DFT results

Calculations on CdBe2S2Se (C222) with GGA-PBEsol yield a cell volume per atom of 16.6 A^3/atom.
With LDA, we obtain for YGe₂ (No. 191) a cell volume per atom of 20.3 A^3/atom.
Calculations on Ba₂Cu₃S₅ (No. 65) (+2% biaxial strain in the (001) plane) with WC yield a cell volume per atom of 24.1 A^3/atom.
Calculations on CaPdF₆ (No. 225) with HSE yield a cell volume per atom of 17.9 A^3/atom. In experiments on CaPdF6 (R-3), the volume is 14.18 Å³/atom (diffraction).